Calculated properties

PBEsol gives Mo-site Nb (Nb_Mo) in WMo (Cmmm) (with 25% niobium) a near-Fermi-level density of states (DOS, window half-width ≈ 0.4 eV) of 0.488 states/eV per atom.
PBE gives hafnium germanate (HfGeO4) (Cmmm) an average volume per atom of 11 Å3/atom. Measurements on HfGeO4 (I41/a) find a volume of 10.34 Å³/atom (diffraction).
PBEsol predicts that In2AlNP2 (P3m1) has a formation energy per atom of -0.1 eV per atom.
PBEsol gives a (110)-oriented surface of boron nitride (BN) (F-43m) (thickness t = 10.2 Å) a nearest-neighbor distance averaged over all atoms of 1.523 Å, a film thickness t from the outermost nuclear positions of 8.919 Å and a closest atom–atom distance of 1.454 Å.
PET-OMat-S (machine-learned potential) predicts that CaLa3In4 (I4mm) has a formation energy per atom of -0.5 eV per atom.
LDA gives Ge-site Ga (Ga_Ge) (site 1 of 12) in Ge6Si (P1) (1/24 substitution) (remark: doubtful) a substitutional energy of 0.2 eV.
HSE06@PBE gives a (11-20)-oriented surface of GaBNP (R3m) (thickness t = 4.8 Å) a calculated band gap of 1.4 eV.
PBE predicts that a (110)-oriented film of AgCuAl2 (thickness ~8 Å, Pd replacing the outermost Ag atoms) has an E_vac − E_F of 4.2 eV.
r2SCAN predicts that a neutral Ta-on-Nb antisite defect (Ta_Nb) (site 1 of 4) in HfTaNb4N6 (Pm) (calculated in a cell of 24 atoms) has a near-Fermi-level density of states (DOS, window half-width ≈ 0.4 eV) of 0.269 states/eV per atom.
r2SCAN gives potassium at the rubidium position in ordered Rb0.5Na0.5H (P4/mmm) (1 in 8) an a-axis lattice constant of 3.904 Å, a unit-cell edge length c of 5.533 Å, an average distance from the impurity site to the 6 nearest atoms of 2.691 Å and a per-atom volume change ΔV/V_0 of -1.738 %.
PW91 predicts that a (110)-oriented surface of L10 AuAg (thickness t = 12.3 Å) has a surface energy σ of 1.1 J m-2.
HSE06@PBE predicts that the (010) surface of Al5PAs3Sb (Cm) (4.1 Å film) has a VBM depth below vacuum of 6.1 eV.